Ni4P3S5 in R3 was studied in r2SCAN, where its volume equals 14.4 Å³/atom.
Within r2SCAN, SrCu4Sn2 in I4/mcm is found to have a volume of 18.5 Å³/atom.
Within HSE06+D3, C2SF13As in P2_1/c is found to have a volume of 14.1 Å³/atom.
Sb2Si2Te5 in P-3m1 was studied in r2SCAN+D4, where its volume equals 29.0 Å³/atom.
SrGaH5 in Pnma was studied in r2SCAN, where its volume equals 12.6 Å³/atom.
TlAsO4 in I4_1/a was studied in r2SCAN+rVV10, where its volume equals 11.6 Å³/atom.
Within r2SCAN, MnCd4Te5 in I-4 is found to have a volume of 34.5 Å³/atom.
Within r2SCANh, chalcopyrite BeSiAs2 is found to have a volume of 18.8 Å³/atom.
ZnMgSi2P4 in I-4 was studied in r2SCANh, where its volume equals 19.9 Å³/atom.
Sc2MgRh5B2 in P4/mbm was studied in r2SCAN, where its volume equals 13.4 Å³/atom.
Within r2SCAN+rVV10, WCaO4 in I4_1/a is found to have a volume of 12.8 Å³/atom. Experiment gives WCaO4 (I41/a) a volume of 13.02 Å³/atom (298 K, diffraction).
FeMn2Si in F-43m was studied in r2SCAN, where its volume equals 11.3 Å³/atom.